Simulation summary

Compound & Space group & Case & measured & Functional & Volume [Å^3/atom] \\
\hline
MoV$_{2}$Ge & No. 40 & - & - & r2SCAN & 13.9 \\
LiTmNiSn & F-43m & - & - & PBEsol & 16.9 \\
HfTiCr$_{4}$ & No. 51 & -1.5% [100] uniaxial strain & - & HSE06 & 13.7 \\
MgCd$_{2}$HgTe$_{4}$ & No. 156 & - & - & HSE06 & 35.0 \\
W4Ag & I4/m & - & - & BEEF-vdW & 16.6 \\
Sn$_{3}$Bi$_{2}$Se$_{3}$Te$_{3}$ & No. 12 & under biaxial strain of +2% in the (010) plane & - & r2SCAN & 32.3 \\
Cs$_{2}$PoI$_{6}$ & No. 225 & under biaxial strain of +1.5% in the (110) plane & unstrained Cs2PoI6 (Fm-3m): volume = 45.52 Å³/atom (diffraction) & PBEsol & 45.6 \\
C$_{4}$H$_{8}$N$_{2}$O$_{2}$Se & No. 2 & at 1.5 gigapascals & - & HSE06+D3 & 9.0 \\